BiCaTe<sub>4</sub> [P-3m1], temperature: 300; Boltzmann equation in PET-MAD, on a structure that the potential relaxed and DFT didn't; coherence fraction κ<sub>C</sub>/κ<sub>L</sub> at room temperature (MLIP, BTE) 10.18 %; fractional four-phonon scattering rate Γ<sub>4</sub>/Γ<sub>tot</sub> of heat-carrying phonons at room temperature from the Boltzmann transport equation (BTE) using an ML interatomic potential 11.5 %; phonon MFP at 50% of cumulative κ<sub>L</sub> at room temperature from the Boltzmann transport equation with an MLIP 15.4 nm; MLIP lattice thermal conductivity in the a direction at room temperature from the phonon BTE 1.84 W/m-K; MLIP-based phonon thermal conductivity in the b direction at room temperature from Boltzmann transport theory 1.84 W/m-K; lattice thermal conductivity along the c axis at room temperature (BTE, MLIP) 0.35 W/m-K
BiPbTeI<sub>3</sub> [P2<sub>1</sub>/m], temperature: 300; Boltzmann equation in PET-MAD, on a structure that the potential relaxed and DFT didn't; coherence fraction κ<sub>C</sub>/κ<sub>L</sub> at room temperature (MLIP, BTE) 9.00 %; fractional four-phonon scattering rate Γ<sub>4</sub>/Γ<sub>tot</sub> of heat-carrying phonons at room temperature from the Boltzmann transport equation (BTE) using an ML interatomic potential 13.0 %; phonon MFP at 50% of cumulative κ<sub>L</sub> at room temperature from the Boltzmann transport equation with an MLIP 17.6 nm; MLIP lattice thermal conductivity in the a direction at room temperature from the phonon BTE 0.72 W/m-K; MLIP-based phonon thermal conductivity in the b direction at room temperature from Boltzmann transport theory 1.41 W/m-K; lattice thermal conductivity along the c axis at room temperature (BTE, MLIP) 0.19 W/m-K
SnAl<sub>2</sub>BeAs<sub>4</sub> [I-42m], temperature: 300; Boltzmann equation in PET-MAD, on a structure that the potential relaxed and DFT didn't; coherence fraction κ<sub>C</sub>/κ<sub>L</sub> at room temperature (MLIP, BTE) 0.24 %; fractional four-phonon scattering rate Γ<sub>4</sub>/Γ<sub>tot</sub> of heat-carrying phonons at room temperature from the Boltzmann transport equation (BTE) using an ML interatomic potential 9.4 %; phonon MFP at 50% of cumulative κ<sub>L</sub> at room temperature from the Boltzmann transport equation with an MLIP 345.4 nm; MLIP lattice thermal conductivity in the a direction at room temperature from the phonon BTE 37.33 W/m-K; MLIP-based phonon thermal conductivity in the b direction at room temperature from Boltzmann transport theory 37.33 W/m-K; lattice thermal conductivity along the c axis at room temperature (BTE, MLIP) 33.01 W/m-K
HgCu<sub>2</sub>O<sub>4</sub> [I4<sub>1</sub>/a], temperature: 300; Boltzmann equation in PET-MAD, on a structure that the potential relaxed and DFT didn't; coherence fraction κ<sub>C</sub>/κ<sub>L</sub> at room temperature (MLIP, BTE) 8.01 %; fractional four-phonon scattering rate Γ<sub>4</sub>/Γ<sub>tot</sub> of heat-carrying phonons at room temperature from the Boltzmann transport equation (BTE) using an ML interatomic potential 8.2 %; phonon MFP at 50% of cumulative κ<sub>L</sub> at room temperature from the Boltzmann transport equation with an MLIP 26.0 nm; MLIP lattice thermal conductivity in the a direction at room temperature from the phonon BTE 4.59 W/m-K; MLIP-based phonon thermal conductivity in the b direction at room temperature from Boltzmann transport theory 4.59 W/m-K; lattice thermal conductivity along the c axis at room temperature (BTE, MLIP) 5.11 W/m-K
AlMgON [R3m], temperature: 300, grain: 20; Boltzmann equation in PET-MAD, on a structure that the potential relaxed and DFT didn't; coherence fraction κ<sub>C</sub>/κ<sub>L</sub> at room temperature (MLIP, BTE) 0.30 %; fractional four-phonon scattering rate Γ<sub>4</sub>/Γ<sub>tot</sub> of heat-carrying phonons at room temperature from the Boltzmann transport equation (BTE) using an ML interatomic potential 2.7 %; phonon MFP at 50% of cumulative κ<sub>L</sub> at room temperature from the Boltzmann transport equation with an MLIP 92.4 nm; MLIP lattice thermal conductivity in the a direction at room temperature from the phonon BTE 135.55 W/m-K; MLIP-based phonon thermal conductivity in the b direction at room temperature from Boltzmann transport theory 135.55 W/m-K; lattice thermal conductivity along the c axis at room temperature (BTE, MLIP) 90.07 W/m-K
Cs2Zn3Se4 [Ibam], temperature: 300; Boltzmann equation in PET-MAD, on a structure that the potential relaxed and DFT didn't; coherence fraction κ<sub>C</sub>/κ<sub>L</sub> at room temperature (MLIP, BTE) 16.10 %; fractional four-phonon scattering rate Γ<sub>4</sub>/Γ<sub>tot</sub> of heat-carrying phonons at room temperature from the Boltzmann transport equation (BTE) using an ML interatomic potential 14.4 %; phonon MFP at 50% of cumulative κ<sub>L</sub> at room temperature from the Boltzmann transport equation with an MLIP 10.9 nm; MLIP lattice thermal conductivity in the a direction at room temperature from the phonon BTE 1.03 W/m-K; MLIP-based phonon thermal conductivity in the b direction at room temperature from Boltzmann transport theory 1.00 W/m-K; lattice thermal conductivity along the c axis at room temperature (BTE, MLIP) 0.65 W/m-K
BeZnSe<sub>2</sub> [P-4m2], temperature: 300, grain: 20; Boltzmann equation in PET-MAD, on a structure that the potential relaxed and DFT didn't; coherence fraction κ<sub>C</sub>/κ<sub>L</sub> at room temperature (MLIP, BTE) 0.00 %; fractional four-phonon scattering rate Γ<sub>4</sub>/Γ<sub>tot</sub> of heat-carrying phonons at room temperature from the Boltzmann transport equation (BTE) using an ML interatomic potential 9.0 %; phonon MFP at 50% of cumulative κ<sub>L</sub> at room temperature from the Boltzmann transport equation with an MLIP 121.7 nm; MLIP lattice thermal conductivity in the a direction at room temperature from the phonon BTE 27.67 W/m-K; MLIP-based phonon thermal conductivity in the b direction at room temperature from Boltzmann transport theory 27.67 W/m-K; lattice thermal conductivity along the c axis at room temperature (BTE, MLIP) 19.72 W/m-K
RhBiTe [Pbca], temperature: 300; Boltzmann equation in PET-MAD, on a structure that the potential relaxed and DFT didn't; coherence fraction κ<sub>C</sub>/κ<sub>L</sub> at room temperature (MLIP, BTE) 1.13 %; fractional four-phonon scattering rate Γ<sub>4</sub>/Γ<sub>tot</sub> of heat-carrying phonons at room temperature from the Boltzmann transport equation (BTE) using an ML interatomic potential 3.1 %; phonon MFP at 50% of cumulative κ<sub>L</sub> at room temperature from the Boltzmann transport equation with an MLIP 117.3 nm; MLIP lattice thermal conductivity in the a direction at room temperature from the phonon BTE 8.87 W/m-K; MLIP-based phonon thermal conductivity in the b direction at room temperature from Boltzmann transport theory 8.62 W/m-K; lattice thermal conductivity along the c axis at room temperature (BTE, MLIP) 7.08 W/m-K
BaMgPt2O6 [Cmcm], temperature: 300; Boltzmann equation in PET-MAD, on a structure that the potential relaxed and DFT didn't; coherence fraction κ<sub>C</sub>/κ<sub>L</sub> at room temperature (MLIP, BTE) 1.23 %; fractional four-phonon scattering rate Γ<sub>4</sub>/Γ<sub>tot</sub> of heat-carrying phonons at room temperature from the Boltzmann transport equation (BTE) using an ML interatomic potential 6.4 %; phonon MFP at 50% of cumulative κ<sub>L</sub> at room temperature from the Boltzmann transport equation with an MLIP 55.6 nm; MLIP lattice thermal conductivity in the a direction at room temperature from the phonon BTE 15.02 W/m-K; MLIP-based phonon thermal conductivity in the b direction at room temperature from Boltzmann transport theory 16.35 W/m-K; lattice thermal conductivity along the c axis at room temperature (BTE, MLIP) 4.18 W/m-K
SnHfO<sub>4</sub> [Cmmm], temperature: 300; Boltzmann equation in PET-MAD, on a structure that the potential relaxed and DFT didn't; coherence fraction κ<sub>C</sub>/κ<sub>L</sub> at room temperature (MLIP, BTE) 0.67 %; fractional four-phonon scattering rate Γ<sub>4</sub>/Γ<sub>tot</sub> of heat-carrying phonons at room temperature from the Boltzmann transport equation (BTE) using an ML interatomic potential 3.6 %; phonon MFP at 50% of cumulative κ<sub>L</sub> at room temperature from the Boltzmann transport equation with an MLIP 68.7 nm; MLIP lattice thermal conductivity in the a direction at room temperature from the phonon BTE 24.67 W/m-K; MLIP-based phonon thermal conductivity in the b direction at room temperature from Boltzmann transport theory 26.57 W/m-K; lattice thermal conductivity along the c axis at room temperature (BTE, MLIP) 44.67 W/m-K
CdLiSb [Pbca], temperature: 300; Boltzmann equation in PET-MAD, on a structure that the potential relaxed and DFT didn't; coherence fraction κ<sub>C</sub>/κ<sub>L</sub> at room temperature (MLIP, BTE) 13.00 %; fractional four-phonon scattering rate Γ<sub>4</sub>/Γ<sub>tot</sub> of heat-carrying phonons at room temperature from the Boltzmann transport equation (BTE) using an ML interatomic potential 11.0 %; phonon MFP at 50% of cumulative κ<sub>L</sub> at room temperature from the Boltzmann transport equation with an MLIP 25.1 nm; MLIP lattice thermal conductivity in the a direction at room temperature from the phonon BTE 1.34 W/m-K; MLIP-based phonon thermal conductivity in the b direction at room temperature from Boltzmann transport theory 1.08 W/m-K; lattice thermal conductivity along the c axis at room temperature (BTE, MLIP) 0.99 W/m-K; vs experimental value: CdLiSb (F-43m): thermal conductivity = 3.2 W/(m K) (polycrystal, 303 K, less the electrons' part, laser flash)
Be<sub>4</sub>HgTeSe<sub>3</sub> [P3m1], temperature: 300; Boltzmann equation in PET-MAD, on a structure that the potential relaxed and DFT didn't; coherence fraction κ<sub>C</sub>/κ<sub>L</sub> at room temperature (MLIP, BTE) 0.37 %; fractional four-phonon scattering rate Γ<sub>4</sub>/Γ<sub>tot</sub> of heat-carrying phonons at room temperature from the Boltzmann transport equation (BTE) using an ML interatomic potential 8.5 %; phonon MFP at 50% of cumulative κ<sub>L</sub> at room temperature from the Boltzmann transport equation with an MLIP 47.4 nm; MLIP lattice thermal conductivity in the a direction at room temperature from the phonon BTE 19.84 W/m-K; MLIP-based phonon thermal conductivity in the b direction at room temperature from Boltzmann transport theory 19.84 W/m-K; lattice thermal conductivity along the c axis at room temperature (BTE, MLIP) 3.89 W/m-K
BiGdBa<sub>2</sub>O<sub>6</sub> [C2/m], temperature: 300; Boltzmann equation in PET-OMat, on a structure that the potential relaxed and DFT didn't; coherence fraction κ<sub>C</sub>/κ<sub>L</sub> at room temperature (MLIP, BTE) 17.79 %; fractional four-phonon scattering rate Γ<sub>4</sub>/Γ<sub>tot</sub> of heat-carrying phonons at room temperature from the Boltzmann transport equation (BTE) using an ML interatomic potential 15.0 %; phonon MFP at 50% of cumulative κ<sub>L</sub> at room temperature from the Boltzmann transport equation with an MLIP 5.4 nm; MLIP lattice thermal conductivity in the a direction at room temperature from the phonon BTE 2.13 W/m-K; MLIP-based phonon thermal conductivity in the b direction at room temperature from Boltzmann transport theory 1.66 W/m-K; lattice thermal conductivity along the c axis at room temperature (BTE, MLIP) 1.69 W/m-K
Ni<sub>2</sub>Ag<sub>2</sub>TeO<sub>6</sub> [C2/m], temperature: 300; Boltzmann equation in PET-OMat, on a structure that the potential relaxed and DFT didn't; coherence fraction κ<sub>C</sub>/κ<sub>L</sub> at room temperature (MLIP, BTE) 1.39 %; fractional four-phonon scattering rate Γ<sub>4</sub>/Γ<sub>tot</sub> of heat-carrying phonons at room temperature from the Boltzmann transport equation (BTE) using an ML interatomic potential 10.0 %; phonon MFP at 50% of cumulative κ<sub>L</sub> at room temperature from the Boltzmann transport equation with an MLIP 61.6 nm; MLIP lattice thermal conductivity in the a direction at room temperature from the phonon BTE 11.38 W/m-K; MLIP-based phonon thermal conductivity in the b direction at room temperature from Boltzmann transport theory 13.24 W/m-K; lattice thermal conductivity along the c axis at room temperature (BTE, MLIP) 14.48 W/m-K
ZnGaSbTe [R3m], temperature: 300; Boltzmann equation in PET-MAD, on a structure that the potential relaxed and DFT didn't; coherence fraction κ<sub>C</sub>/κ<sub>L</sub> at room temperature (MLIP, BTE) 0.00 %; fractional four-phonon scattering rate Γ<sub>4</sub>/Γ<sub>tot</sub> of heat-carrying phonons at room temperature from the Boltzmann transport equation (BTE) using an ML interatomic potential 13.0 %; phonon MFP at 50% of cumulative κ<sub>L</sub> at room temperature from the Boltzmann transport equation with an MLIP 179.8 nm; MLIP lattice thermal conductivity in the a direction at room temperature from the phonon BTE 18.42 W/m-K; MLIP-based phonon thermal conductivity in the b direction at room temperature from Boltzmann transport theory 18.42 W/m-K; lattice thermal conductivity along the c axis at room temperature (BTE, MLIP) 18.15 W/m-K
CuAgRbCsO<sub>2</sub> [P4/mmm], temperature: 300; Boltzmann equation in PET-MAD, on a structure that the potential relaxed and DFT didn't; coherence fraction κ<sub>C</sub>/κ<sub>L</sub> at room temperature (MLIP, BTE) 22.00 %; fractional four-phonon scattering rate Γ<sub>4</sub>/Γ<sub>tot</sub> of heat-carrying phonons at room temperature from the Boltzmann transport equation (BTE) using an ML interatomic potential 11.0 %; phonon MFP at 50% of cumulative κ<sub>L</sub> at room temperature from the Boltzmann transport equation with an MLIP 8.7 nm; MLIP lattice thermal conductivity in the a direction at room temperature from the phonon BTE 0.71 W/m-K; MLIP-based phonon thermal conductivity in the b direction at room temperature from Boltzmann transport theory 0.71 W/m-K; lattice thermal conductivity along the c axis at room temperature (BTE, MLIP) 0.82 W/m-K